DFT results

At the DFT-HSE06 level, ordered Mg0.5Cd0.5S0.25Te0.75 (space group Pmm2) shows a calculated band gap of 1.9 eV.
According to r2SCAN+D3(BJ), 1:2 ordered perovskite barium calcium tantalate has a calculated band gap of 3.9 eV.
In experiments on unstrained ScVO4 (I41/amd), the optical gap is 3.49 eV (77 K, lowest band of the luminescence excitation spectrum). At the DFT-PBEsol level, scheelite scandium orthovanadate ((001) plane strained biaxially by +0.75%) shows a calculated band gap of 2.4 eV.
At the AM05 level, Ti4Zn (space group I4/mmm) ((100) plane strained biaxially by -1.2%) shows a calculated band gap of 0.0 eV.
According to vdW-DF-cx, LaIrCo2 (space group C2/m) has a calculated band gap of 0.0 eV.
According to HSE06+D3(BJ), Cu2SbAsS8 (space group C2) has a calculated band gap of 1.5 eV.
At the r2SCAN+D3(BJ) level, Zn4O3S (space group I-42m) shows a calculated band gap of 1.3 eV.
In the lab, unstrained Nb2O5 (amorphous) shows a band gap of 3.4 eV. At the HSE06+D3(BJ) level, niobia (Nb2O5) (space group P-1) (at the lattice parameters of V2O5) shows a calculated band gap of 4.6 eV.